With DFT-r2SCAN, we obtain for NbTa2TiO8 in Cmmm, no. 65 a total magnetic moment per atom of 0.20 μB per atom.

With DFT (LDA), we obtain for NbFeSn2O6 in Pmm2, no. 25 a total magnetic moment per atom of 0.50 μB per atom.

Measurements on Fe0.5Ni0.5 (alloy, Fm-3m) find a saturation moment per atom of 1.65 μB (magnetisation). Calculations on NiFe in R-3m with DFT (LDA) yield a total magnetic moment per atom of 1.48 μB per atom.

As measured, unstrained AlNdGe (noncentrosymmetric tetragonal I4_1md, I41md) has a saturation moment per atom of 0.9333 μB (single crystal, in a saturating field, 2 K, magnetometry). With DFT (LDA), we obtain for AlNdGe in I41md, no. 109 (biaxial ε_∥ = +1.2%, (001) plane) a total magnetic moment per atom of 1.17 μB per atom.